First-principles data

formula; symmetry; case; theory; remark; result; lab value
S; P3221; +3% uniaxial strain along [1-100], other dimensions held; PBE+D3(BJ); -; "energy relative to the unstrained structure 0.195 meV/atom; uniaxial normal stress (compression negative) 0.392 GPa"; -
BaCaSn2O6; Fm-3m; on the lattice of BaCaTi2O6; MACE-MPA-0 (machine-learned potential); -; "shear modulus (VRH average) 122.0 GPa; Hill Young's modulus EH 315.3 GPa; elastic stiffness coefficient c11 466.1 GPa; elastic stiffness coefficient c12 145.8 GPa; elastic stiffness coefficient c44 101.7 GPa; νH 0.292"; -
lutetium hydride LuH2; No. 225; on the lattice of LaH2; PBEsol; -; "mean nearest-neighbour distance 2.421 Å; average distance from the Lu site to its 8 nearest neighbors 2.421 Å"; -
1T-MoTe2; No. 164; -; r2SCAN+rVV10; doubtful: it includes the strain energy of another functional's geometry; E_form -0.11 eV/atom; MoTe2 (P21/m): formation enthalpy = -84 kJ/mol (powder, 298.15 K, quoted from O'Hare and Hope)
WOS; Cmmm; +1% uniaxial strain along [100]; PBEsol; -; "length of lattice vector a 6.970 Å; cell length b 8.416 Å; lattice parameter c 2.897 Å; theoretical density 9.063 g cm⁻³; mean nearest-neighbour distance 2.124 Å; shortest S nearest-neighbour distance 2.332 Å"; -
MgZnO2; Pmn21; -; PBE; without LO-TO splitting; highest optical phonon frequency at Γ 599 cm⁻¹; -
Al2GaAsSb2; No. 44; at 3 GPa; PBEsol; -; lowest optical-branch frequency at the BZ center (negative for an imaginary mode) 54.34 cm⁻¹; -
intermetallic MnFePtNi9; No. 99; -1.6% biaxial strain in the (110) plane; PBEsol; -; "DOS near EF (about ±0.4 eV) 1.100 states/eV per atom; DOS spin polarization near EF -35.60 %; largest single-site spin moment (m_max) 3.061 Bohr magnetons; energy relative to the unstrained structure 8.507 meV/atom; ⟨σ∥⟩ (tension positive) -7.320 GPa"; -
alpha-cristobalite SiO2; -; -; non-SCC DFTB (tight binding); -; E − E(I-4m2) -8.06 meV/atom; -
ZnCdPBr; No. 8; -; PBE; -; "theoretical density 4.763 g cm⁻³; mean nearest-neighbour distance 2.593 Å; length of lattice vector a 6.899 Å; cell length b 3.989 Å; lattice parameter c 7.735 Å; β angle of the conventional unit cell 109.0 °"; -
titanium tantalum carbide TiTaC2; No. 123; -; PBE; -; V/N 10.7 Å³ per atom; -
ordered InP0.5Sb0.5; No. 115; -; PBE+D4; doubtful; "shear modulus (VRH average) 21.89 GPa; Hill Young's modulus EH 57.45 GPa; elastic stiffness coefficient c11 83.51 GPa; elastic stiffness coefficient c12 29.35 GPa; elastic stiffness coefficient c13 40.20 GPa; elastic stiffness coefficient c33 72.52 GPa"; -